DFT results

[HSE06] K2ScGaBr6 [R-3]: computed bandgap = 3.40 eV
[HSE06] Ba₂CrSe₃ [Pnma]: computed bandgap = 0.83 eV
[r2SCAN] GdMoN₃ [C2/c]: computed bandgap = 2.22 eV
[HSE06] BaPrNpO₆ [P3̄1c] (remark: 4f levels left out): computed bandgap = 3.20 eV
[HSE06] Ca₂CoIr₃Ge₄ [P4̄m2]: computed bandgap = 0.00 eV
[HSE06] LiNbO₃ [P2₁/c]: computed bandgap = 4.89 eV [lab value: LiNbO3 (ferroelectric, congruent, R3c): optical gap 3.94 eV (UV-VIS absorption)]
[HSE06] Zr3PN6 [Cmc21]: computed bandgap = 0.00 eV
[HSE06] InSnVBr₆ [P312]: computed bandgap = 0.43 eV
[HSE06] NbO₂ [I4₁/a]: computed bandgap = 1.28 eV [lab value: NbO2 (distorted rutile (low-temperature tetragonal), I41/a): band gap 0.57 eV (film, 20 nm, FTIR reflectance and transmittance)]
[HSE06] NaLuFeO3 [Cmcm]: computed bandgap = 2.40 eV
[HSE06] BaHoFe₄O₇ [P1] (remark: 4f levels left out): computed bandgap = 1.93 eV
[r2SCAN] HoMn₁₂ [I4̄m2] (remark: 4f levels left out): computed bandgap = 0.00 eV
[HSE06] AgCuSn₂Te₄ [Fmm2]: computed bandgap = 0.00 eV
[HSE06] K3Na4Si3(BF4)F18 [Imm2]: computed bandgap = 9.63 eV
[HSE06] C₂H₁₂N₂O₁₆S₃U₂ [P1]: computed bandgap = 4.27 eV
[r2SCAN] Pd₄Au₅In [P1̄]: computed bandgap = 0.00 eV
[HSE06] ordered Mg₀.₅Cd₀.₅Ga₂S₄ [P4̄]: computed bandgap = 3.55 eV
[r2SCAN+rVV10] rock-salt TmSb (remark: 4f levels left out): computed bandgap = 0.00 eV
[HSE06] Sr₃P₂ [Ia3̄]: computed bandgap = 2.03 eV
[r2SCAN+rVV10] TlCuNpSe₃ [Cmcm]: computed bandgap = 0.78 eV
[HSE06] PbPdBr₆ [C2/c]: computed bandgap = 1.69 eV
[r2SCAN] PbYbF₆ [C2/m]: computed bandgap = 0.81 eV
[HSE06] Eu₂TcH₆ [Fm3̄m]: computed bandgap = 0.85 eV
[HSE06] perovskite-type CdVO₃: computed bandgap = 1.88 eV